Simulation summary

| Formula | Space group | Case | Functional | Remark | Result | measured |
|---|---|---|---|---|---|---|
| wurtzite GaN | P63mc | +1.2% uniaxial strain along [1-100] | GFN1-xTB (tight binding) | - | average volume per atom 13 Å³/atom | unstrained GaN (P63mc): volume = 11.52 Å³/atom (diffraction) |
| WNbC2 | Pmm2 | - | DFT-LDA | - | density of states within about 0.2 eV of the Fermi energy 0.607 states/eV per atom; ⟨vF⟩ 3.725 10⁵ m/s | - |
| Mg₂ZrTiO₆ | P4/mmm, no. 123 | - | AM05 | doubtful: it includes the strain energy of another functional's geometry | formation enthalpy -2.6 eV atom⁻¹ | - |
| Sc₃Ga₂AlN₆ | Cm, no. 8 | - | HSEsol | - | computed band gap Eg 3.3 eV | - |
| SnSb₂Te₄ | - | 2D sheet, +3% in-plane biaxial strain | r²SCAN | - | computed band gap Eg 0.6 eV | - |
| Pt₂Co₃Ni₃ | P4mm, no. 99 | - | GGA-PBEsol | - | density of states within about 0.2 eV of the Fermi energy 1.161 states/eV per atom; spin polarisation of the electronic states near the Fermi level -57.81 %; maximum atom-resolved spin moment 1.766 μB | - |
| NiW | P4/mmm | - | PET-OMat-S (machine-learned potential) | - | formation enthalpy 0.1 eV atom⁻¹ | - |
| Sn3Ge5S4Se4 | - | sheet, +3% biaxial strain in its plane | DFT-LDA | - | computed band gap Eg 1.0 eV | - |
| Zn4Se2TeS | Amm2 | - | SevenNet-0 (machine-learned potential) | - | average volume per atom 24 Å³/atom | - |
| silicon carbide | P6₃/mmc, no. 194 | - | PET-OMAD-S (machine-learned potential) | - | Voigt–Reuss–Hill shear modulus 143.4 GPa; Hill-averaged Young's modulus 345.3 GPa; C11 439.6 GPa; C12 104.5 GPa; C13 20.72 GPa; C33 580.7 GPa | SiC (α (mainly 6H), P63mc): shear modulus = 195 GPa (ceramic, hot-pressed, Al-based sintering aid, ultrasonic wave speeds); SiC (α, hexagonal, P63mc): Young's modulus = 480 GPa |
| silver bismuthate | R3̄, no. 148 | +1.2% uniaxial deformation along [0001] | r²SCAN | - | computed band gap Eg 0.0 eV | unstrained AgBiO3 (R-3): optical gap = 0.87 eV (diffuse reflectance) |
| GdRu₄B₄ | P4₂/n, no. 86 | - | PBE+U | - | formation enthalpy -0.5 eV atom⁻¹ | - |
| E-phase TiNiSi | - | at 6 GPa | GGA-PBEsol | - | density of states within about 0.4 eV of the Fermi energy 0.508 states/eV per atom | - |
| V₃Mn | Cmmm, no. 65 | +1.2% uniaxial deformation along [001] | r²SCAN | - | density of states within about 0.2 eV of the Fermi energy 0.943 states/eV per atom | - |
| LaYSc₂O₆ | P4/mmm, no. 123 | - | HSE | - | computed band gap Eg 4.0 eV | - |
| Mg₂AsCl | R3m, no. 160 | - | GGA-PBEsol | - | density ρ 2.546 g/cm3; average nearest-neighbor distance 2.531 Å; lattice parameter a 4.366 Å; unit-cell edge length c 18.84 Å; ⟨dNN⟩ (As site, 4-fold coordination) 2.516 Å | - |
| Hf₂SnS₃Se₃ | - | 2D sheet, -3% in-plane biaxial strain | r²SCAN | - | electron band mass 0.35 m_e | - |
| zinc-blende Si₀.₅Ge₀.₅ | - | (110) plane strained biaxially by +2.4% | GGA-PBEsol | without LO-TO splitting | maximum zone-center phonon frequency (no LO-TO splitting) 397 1/cm | Si0.5Ge0.5 (diamond-type random alloy, Fd-3m): highest zone-centre phonon = 490 cm⁻¹ (film, 300 K, Raman scattering) |
| ordered Mg₀.₂₅Cd₀.₇₅O | P4̄3m, no. 215 | - | GGA-PBEsol | - | electron band mass 0.10 m_e | - |
| magnesium metagermanate | P4mm, no. 99 | at 1 GPa | DFT-LDA | doubtful | orientationally averaged effective hole mass (harmonic average) 1.129 m_e | - |
| HfRu₂N₃ | P3̄m1, no. 164 | - | SCAN | - | computed band gap Eg 0.0 eV | - |
| Y₄AlN₅ | R3̄m, no. 166 | - | SevenNet-l3i5 (machine-learned potential) | without LO-TO splitting | maximum zone-center phonon frequency (no LO-TO splitting) 609 1/cm | - |
| rock-salt vanadium nitride | Fm3̄m, no. 225 | - | DFT-LDA | - | density of states within about 0.2 eV of the Fermi energy 0.846 states/eV per atom | - |
| Li3Sb | Fm-3m | - | vdW-DF-C09 | - | average volume per atom 18 Å³/atom | volume = 17.64 Å³/atom (diffraction) |
| magnesium sulfide | P6₃mc, no. 186 | (0001) plane strained biaxially by +1.2% | HSE06@PBE | - | computed band gap Eg 4.5 eV | - |
| FePd₃PtNi₃ | P4̄m2, no. 115 | at the lattice parameters of FeCo₃PtNi₃ | GGA-PBEsol | - | average nearest-neighbor distance 2.436 Å; ⟨dNN⟩ (Pd site, 12-fold coordination) 2.529 Å | - |
| CuPt-ordered In₀.₅Ga₀.₅Sb | R3m, no. 160 | -1.2% uniaxial deformation along [0001] | SevenNet-0 (machine-learned potential) | - | average volume per atom 33 Å³/atom | - |
| Ga₅AlN₄P₂ | Cm, no. 8 | (001) plane strained biaxially by +1% | MS2 | - | E(ε) − E(0) 2.021 meV atom⁻¹; avg. in-plane stress (+ = tension) 2.369 GPa | - |
| IrPt₃Si₄ | Pm, no. 6 | - | DFT-LDA | - | density of states within about 0.2 eV of the Fermi energy 0.232 states/eV per atom | - |
| VZn2Al | P4/mmm | - | DFT-LDA | without LO-TO splitting | maximum zone-center phonon frequency (no LO-TO splitting) 352 1/cm | - |
| Nb₄C₃N | Pm3̄m, no. 221 | - | r²SCAN | - | formation enthalpy -0.8 eV atom⁻¹ | - |
| Rb₃La₂P₃ | R3̄m, no. 166 | - | PET-OMAD-S (machine-learned potential) | - | C11 30.10 GPa; C12 14.84 GPa; C13 7.87 GPa; C33 25.94 GPa; C44 -1.13 GPa | - |